- LiLaOI₂ (P4/nmm): HSE06 calculated direct band gap 4.84 eV
- Li₂Ba₃AgAs₃ (P6̄m2): r²SCAN+rVV10 calculated direct band gap 0.89 eV
- BaBr₂Cl₄ (I4/mmm): HSE06 calculated direct band gap 2.73 eV
- Ba₃WO₆ (tribarium tungstate) (Fm3̄m): HSE06 calculated direct band gap 4.13 eV
- LiScS₂ (R3̄m): HSE06 calculated direct band gap 3.64 eV
- KCdSb (Pnma): HSE06 calculated direct band gap 0.69 eV
- Rb₃LuF₆ (P2₁/c): r²SCAN calculated direct band gap 5.96 eV
- RbKSiF₆ (F4̄3m): HSE06 calculated direct band gap 9.70 eV
- YScS₃ (Pnma): HSE06 calculated direct band gap 2.95 eV, calculated density 3.60 g/cm^3, energy relative to competing phases 22 meV atom⁻¹ [measured: YScS3 (orthorhombic, Pna21): density 3.63 g/cm³ (single crystal, X-ray density)]
- hexagonal lithium iodate: r²SCAN calculated direct band gap 4.39 eV
- MnBr₃ (manganese tribromide) (P1̄): HSE06 calculated direct band gap 1.61 eV
- LiTi2(PO4)3 (R-3c): r²SCAN+rVV10 calculated direct band gap 3.02 eV
- Zn2NCl (Pna21): HSE06 calculated direct band gap 3.52 eV [measured: band gap 3.21 eV]
- ZnSeO₃ (zinc selenite) (Pnma): HSE06 calculated direct band gap 5.39 eV
- InRhSe₂Cl₂ (P2₁/m): HSE06 calculated direct band gap 2.14 eV
- LiAuTe (Cmcm): HSE06 calculated direct band gap 2.53 eV, calculated density 6.60 g/cm^3, energy relative to competing phases 53 meV atom⁻¹
- CuCoMn₂O₆ (P1): r²SCAN+U calculated direct band gap 0.33 eV
- SnClF (tin(II) chloride fluoride) (Pnma): HSE06 calculated direct band gap 4.22 eV
- NaCaAlF₆ (P312): r²SCAN calculated direct band gap 8.16 eV
- SrCu₂O₂ (I4₁/amd): HSE06 calculated direct band gap 3.19 eV [measured: band gap 3.2 eV (p-type)]
- Nb3Se5Br7 (P21/m): HSE06 calculated direct band gap 1.97 eV
- AlPS4 (P-42c): r²SCAN calculated direct band gap 2.68 eV
- BeMo2O7 (C2): r²SCAN calculated direct band gap 2.70 eV
- Sr₃PbS₄ (Pmmm): HSE06 calculated direct band gap 2.94 eV, calculated density 4.56 g/cm^3, energy relative to competing phases -1 meV atom⁻¹
- Bi₃O₂S₃ (I4/mmm): HSE06 calculated direct band gap 0.84 eV
- KInO₂ (R3̄m): HSE06 calculated direct band gap 3.87 eV
- YP₁₂I₃ (Cmc2₁): r²SCAN+rVV10 calculated direct band gap 0.40 eV
- NaTlSe (Pnma): HSE06+D3 calculated direct band gap 1.69 eV, calculated density 6.42 g/cm^3
- RbPN₂ (I4̄2d): r²SCAN calculated direct band gap 3.65 eV
- TlI3 (Pnma): HSE06 calculated direct band gap 2.30 eV
- BaHf(PO4)2 (C2/m): HSE06 calculated direct band gap 6.91 eV
- KNaTeO₃ (R3c): HSE06 calculated direct band gap 5.12 eV